* Ga2Al4N3As3 (P3m1, no. 156), As-site Te (next to 1 Al and 3 Ga), 1 of 9 replaced: r2SCAN substitution energy 1.60 eV
* YCu7O12 (Im-3, no. 204), neutral O interstitial, supercell size: 40 atoms: r2SCAN maximum atomic displacement in the host lattice 0.640 Å
* YTiSi2O7 (C2, no. 5), neutral Ti interstitial, supercell size: 33 atoms: PBEsol cell spin magnetic moment 5 μ_B, largest local spin magnetic moment μ_spin 1.058 μ_B
* KInW2O8 (P-3m1, no. 164), neutral He interstitial, relative to the pure elements, supercell of 36 atoms: PBEsol formation enthalpy 0.08 eV
* Ba8Au5Ag (I-4, no. 82): OFR2 electronic density of states near the Fermi level (within about 0.4 eV) 0.816 states/eV per atom
* HfCoAl2 (P4/mmm): r²SCAN+rVV10 electronic density of states near the Fermi level (within about 0.4 eV) 0.505 states/eV per atom, spin polarisation of the electronic states near the Fermi level -13.92 %, largest local spin magnetic moment μ_spin 0.845 μ_B
* SrNi2Ga2 (I4/mmm, no. 139): LDA electronic density of states near the Fermi level (within about 0.2 eV) 0.708 states/eV per atom
* Pu2Ni2In (P4/mbm, no. 127): HSEsol (remark: not the ground state) electronic density of states near the Fermi level (within about 0.2 eV) 0.492 states/eV per atom, spin polarisation of the electronic states near the Fermi level 19.77 %, largest local spin magnetic moment μ_spin 4.697 μ_B
* Cd4SeTe3 (Amm2, no. 38), Cd-site Ga (next to 4 Te), 12.5% Ga-doped: r2SCAN lattice constant a 4.564 Å, lattice parameter b 9.111 Å, c 12.89 Å, average nearest-neighbor distance at the 4-coordinate dopant site 2.744 Å, volume change per atom -0.351 %
* V2MnPd6 (C2/m, no. 12): PBEsol (remark: doubtful) E_form -0.22 eV/atom
* (110) Ta5W4Ru surface (P4/mmm, no. 123), slab thickness = 4.5 Å: rev-vdW-DF2 electronic density of states near the Fermi level (within about 0.2 eV) 1.318 states/eV per atom
* B-Ta2O5 (C2/c, no. 15), Ta-site In, 1 of 8 replaced: PBEsol computed largest energy gap near the Fermi level 2.865 eV, computed E_gap (HOMO-LUMO) 0.000 eV; vs expt.: undoped Ta2O5 (phase not stated): band gap 4.0 eV (approximate)
* ZrMnZn2Cu2 (Imm2): PBEsol bulk elastic modulus 135 GPa
* Rb2PoBr6 (I4/m), Te substituting for Br (3-fold site), 1 in 24: r²SCAN+D3(BJ)-ATM (remark: doubtful) computed largest energy gap near the Fermi level 1.233 eV
* Ag3Cu4 (I4/mmm, no. 139): PBEsol electronic density of states near the Fermi level (within about 0.4 eV) 0.288 states/eV per atom
* (0001) NbIr3 surface (P6_3/mmc, no. 194), slab thickness = 8.9 Å: rVV10+SOC surface energy σ 2.81 J/m²
* YbNi2 (Fd-3m): LDA electronic density of states near the Fermi level (within about 0.4 eV) 0.702 states/eV per atom
* AgRh3Pt5 (Fmm2, no. 42): PET-OMat-S (machine-learned potential) E_form 0.04 eV/atom
* MoSSe (Pnnm, no. 58), Se-site Cl, 1 of 8 replaced: HSE06+D3(BJ) (remark: doubtful: a missing or small moment may come from starting with too little spin, or none) computed largest energy gap near the Fermi level 0.920 eV; vs expt.: MoSSe (P3m1): optical gap 1.68 eV (film, 1 layer, photoluminescence)
* Mg2NF (I41/amd), (110) surface, 7.4 Å film: r2SCAN computed E_gap 1.00 eV
* (110) La2NiGa6 surface (Fm-3m, no. 225), slab thickness = 6.2 Å: HSE06 (remark: doubtful: it includes the strain energy of another functional's geometry) surface energy σ 1.13 J/m²
* SnSiO4 (Pmmm): PBEsol hole effective mass (harmonic mean over directions) 1.610 m_e
* CaIn2SnO6 (R3, no. 146), neutral H interstitial, relative to the pure elements, supercell of 30 atoms: PBEsol formation enthalpy 0.66 eV
* (100) Al5As3Sb2 surface (Imm2, no. 44), slab thickness = 8.3 Å: PBEsol surface energy σ 0.69 J/m²